First-principles data

rutile germania (P4_2/mnm) by DFT-HSE06 → theoretical band gap E_g 3.11 eV [observed: band gap = 4.68 eV (rutile, 10 K, optical absorption)]
bcc indium, +1% uniaxial strain along [111] by MS2 → theoretical band gap E_g 0.00 eV [observed: unstrained In (I4/mmm): band gap = 0 eV (a metal, no gap)]
Sn2Zn3Pt3 (Pm), -0.8% uniaxial strain along [010] by DFT-PBE → d_max from Sn to its first coordination shell 3.043 Å, mean lateral strain ε_lat 0.361 %
indium nitride (F-43m) by GFN1-xTB (tight binding) → shear modulus (VRH average) 30.82 GPa, Young's modulus (Voigt–Reuss–Hill average) 81.63 GPa, elastic stiffness c11 110.4 GPa, elastic stiffness c12 60.99 GPa, elastic stiffness c44 35.71 GPa, Hill-averaged Poisson ratio 0.324
marcasite-type ruthenium diphosphide by DFT-HSE06 → theoretical band gap E_g 1.08 eV [observed: optical gap = 1.0 eV (298 K, approximate, sintered sample, diffuse reflectance)]
Cu2GaAlO4 (P-3m1) by DFT-PBEsol → lowest optical phonon frequency at Γ (imaginary shown as negative) 60.92 cm-1
W3S4Se2, sheet, +1.5% uniaxial strain along a shortest lattice vector by DFT-PBE (remark: doubtful) → CBM depth below vacuum 3.35 eV
Ni6PtFe (P4/mmm) by MACE-MPA-0 (machine-learned potential) → lowest optical phonon frequency at Γ (imaginary shown as negative) 115.4 cm-1
ZrTi5N6 (C2/m), -1% biaxial strain in the (001) plane by GFN1-xTB (tight binding) → energy difference ΔE with respect to the unstrained lattice 2.301 meV per atom, direction-averaged in-plane stress σ_ip (positive for tension) -4.361 GPa
Ag3W4 (Fmm2) by r²SCAN+rVV10 → N(E) within ~0.2 eV of E_F 0.568 states/eV per atom
ScY2Ba4SbSe10 (Cm) by DFT-HSE06 → theoretical minimum vertical band gap 1.857 eV
NbTaRb2O6 (P4/mmm) by DFT-r2SCAN → lowest optical phonon frequency at Γ (imaginary shown as negative) -256.6 cm-1
Pd3Fe (P4/mmm) by DFT-PBEsol (remark: not the ground state) → lowest optical phonon frequency at Γ (imaginary shown as negative) 104.8 cm-1
B6N5As (Cm) by SCAN → m_e* 0.44 m0
In4S5Se (C2), +0.5% uniaxial strain along [100] by DFT (LDA) → a-axis lattice constant 11.46 Å, lattice constant b 6.543 Å, unit-cell parameter c 7.047 Å, calculated density 5.279 g/cm³, nearest-neighbor distance averaged over all atoms 2.542 Å, shortest In–X distance (X in the first shell) 2.524 Å
V2LiNaO6 (C2/c) by DFT-HSE06 → theoretical band gap E_g 4.68 eV
ReMoS3Se (Pm), +1% biaxial strain in the (001) plane by PBE+D3(BJ) → a-axis lattice constant 5.542 Å, lattice constant b 3.167 Å, unit-cell parameter c 12.23 Å, calculated density 7.079 g/cm³, nearest-neighbor distance averaged over all atoms 2.410 Å, shortest S–X distance (X in the first shell) 2.367 Å
Ni4Fe3 (C2/m) by PET-OMat-S (machine-learned potential) → V/N 11.2 Å^3/atom
Ni3PdSi4 (Pm), +2% biaxial strain in the (001) plane by PET-OMat-S (machine-learned potential) → energy difference ΔE with respect to the unstrained lattice 6.921 meV per atom, direction-averaged in-plane stress σ_ip (positive for tension) 4.155 GPa
cuprite copper(I) oxide, +1.6% biaxial strain in the (110) plane by DFT-HSE06 → theoretical minimum vertical band gap 1.872 eV [observed: unstrained Cu2O (Pn-3m): band gap = 2.17 eV (0 K, direct)]
ordered Hf0.6Ti0.4N (R-3m), -2.25% biaxial strain in the (0001) plane, other dimensions held by DFT-PBE → N(E) within ~0.2 eV of E_F 0.314 states/eV per atom
SnSb2S2Te2 (I-4m2) by DFT-PBE → V/N 28.8 Å^3/atom
Mo2W2Se5Te3 (P3m1), -2% uniaxial strain along [11-20] by rev-vdW-DF2 → mean lateral strain ε_lat 0.376 %
magnesium sulfide (P6_3mc), +1% biaxial strain in the (0001) plane by PBE+D3(BJ) → m_e* 0.26 m0
HfCs2PAs (Immm) by DFT-PBE → calculated density 4.454 g/cm³, nearest-neighbor distance averaged over all atoms 2.967 Å, a-axis lattice constant 5.122 Å, lattice constant b 5.276 Å, unit-cell parameter c 15.18 Å, mean bond length between the Hf site and its 4 nearest neighbours 2.600 Å
LaRu2As2 (I4/mmm) by DFT-PBE → N(E) within ~0.2 eV of E_F 0.530 states/eV per atom, Drude plasma energy ħω_p averaged over directions 4.041 eV, in-plane Drude plasma frequency 3.159 eV, c-axis Drude plasma frequency 5.389 eV, directionally averaged resistivity–mean free path product 15.06 10⁻¹⁶ Ω m², in-plane ρλ product 23.63 10⁻¹⁶ Ω m²
CoTe (P63/mmc), -0.75% biaxial strain in the (0001) plane by MACE-MPA-0 (machine-learned potential) → lowest optical phonon frequency at Γ (imaginary shown as negative) 73.77 cm-1
ordered Sn0.5Ge0.5Te (R-3m), +3.6% biaxial strain in the (0001) plane by DFT-PBEsol (remark: without LO-TO splitting) → top zone-centre optical mode 130 cm-1
FeTaO4 (C2/m) by DFT-PBEsol → maximum local spin moment 3.968 μ_B, energy relative to the P21/c phase -24.75 meV per atom [observed: FeTaO4 (P42/mnm): ordered moment = 2.96 μB (for Fe, 77 K)]
tetragonal hafnia, +3% biaxial strain in the (110) plane by HSE06@PBE → theoretical minimum vertical band gap 6.402 eV [observed: unstrained HfO2 (phase not stated): smallest direct gap = 5.9 eV]
TaPd3 (I4/mmm), on the lattice of Pd3Cu by EAM (force field) → lowest optical phonon frequency at Γ (imaginary shown as negative) 146.3 cm-1
Ni3Pr2Ge2Si3 (Ibam) by DFT-PBE → enthalpy of formation -0.71 eV/atom